{"compound": "In2S3Sn3Te3", "space_group": "No. 160", "method": "r2SCAN+rVV10", "V/N [A^3/atom]": 28}
{"compound": "PuGe2 (plutonium germanide)", "space_group": "No. 191", "method": "r2SCAN", "remark": "not the ground state; doubtful: the cell isn't fully relaxed", "V/N [A^3/atom]": 21, "experiment": "PuGe2 (I41/amd): volume 19.36 Å³/atom (diffraction)"}
{"compound": "intermetallic Cd3NbAu4", "space_group": "No. 123", "method": "HISS", "V/N [A^3/atom]": 18}
{"compound": "Cs2TlCl5 (cesium thallium chloride)", "space_group": "No. 107", "system": "-0.75% uniaxial strain along [110]", "method": "PBEsol", "V/N [A^3/atom]": 36, "experiment": "unstrained Cs2TlCl5 (Pnma): volume 32.49 Å³/atom (diffraction)"}
{"compound": "hafnium(IV) oxide", "space_group": "No. 60", "system": "+1.5% uniaxial strain along [001]", "method": "PBEsol", "V/N [A^3/atom]": 12, "experiment": "unstrained HfO2 (P21/c): volume 11.53 Å³/atom (diffraction)"}
{"compound": "Pt2AgCu3Al2", "space_group": "R3m", "method": "PBEsol", "V/N [A^3/atom]": 14}
{"compound": "Sr2ZrPdO6 (strontium zirconium palladium oxide)", "space_group": "No. 225", "method": "OFR2", "V/N [A^3/atom]": 13}
{"compound": "SnGe (tin germanide)", "space_group": "No. 12", "system": "-0.8% biaxial strain in the (001) plane", "method": "PBEsol", "V/N [A^3/atom]": 28}
{"compound": "intermetallic MnCo2In", "space_group": "No. 225", "method": "optB88-vdW", "V/N [A^3/atom]": 13}
{"compound": "SnPtTe4", "space_group": "Imma", "method": "PET-OMat-S (machine-learned potential)", "V/N [A^3/atom]": 32}
{"compound": "Pb4CdTe5", "space_group": "C2/m", "system": "at 3 GPa", "method": "HSE06", "V/N [A^3/atom]": 31}
{"compound": "intermetallic RhCuAl2", "space_group": "No. 123", "method": "HSE06", "V/N [A^3/atom]": 13}
{"compound": "intermetallic IrSn8", "space_group": "No. 189", "method": "PBEsol", "V/N [A^3/atom]": 25}
{"compound": "Tl2SnBr6", "space_group": "Fm-3m", "method": "PBEsol", "V/N [A^3/atom]": 31}
{"compound": "LaO6PtSb", "space_group": "No. 149", "method": "r2SCAN", "V/N [A^3/atom]": 14}
{"compound": "MgSe7TeZn7", "space_group": "No. 156", "method": "PET-OMAD-S (machine-learned potential)", "V/N [A^3/atom]": 24}
{"compound": "In2GeS4", "space_group": "I-4m2", "system": "at 4 GPa", "method": "r2SCAN", "V/N [A^3/atom]": 20}
{"compound": "intermetallic Y3Tl", "space_group": "No. 221", "system": "+1.5% biaxial strain in the (111) plane", "method": "PBEsol", "V/N [A^3/atom]": 28}
{"compound": "Ti2FePdSb2 (titanium iron palladium antimonide)", "space_group": "No. 122", "method": "r2SCAN", "V/N [A^3/atom]": 18}
{"compound": "intermetallic TiAgCoCu", "space_group": "No. 47", "method": "MACE-MPA-0 (machine-learned potential)", "remark": "doubtful: it relaxed to a cell whose proportions differ from the given one's by over 8%", "V/N [A^3/atom]": 14}
{"compound": "Hg3S2Se2Zn", "space_group": "No. 156", "method": "vdW-DF", "V/N [A^3/atom]": 28}
{"compound": "intermetallic FeCo8", "space_group": "No. 139", "system": "+2% uniaxial strain along [110]", "method": "SevenNet-l3i5 (machine-learned potential)", "V/N [A^3/atom]": 11}
{"compound": "Al2PbZrO6 (aluminum lead zirconium oxide)", "space_group": "No. 146", "system": "R3 order with 54% unlike pairs", "method": "SevenNet-l3i5 (machine-learned potential)", "V/N [A^3/atom]": 11}
{"compound": "C6H14Fe2N4O4Te2", "space_group": "No. 2", "method": "r2SCAN+D3(BJ)", "V/N [A^3/atom]": 12}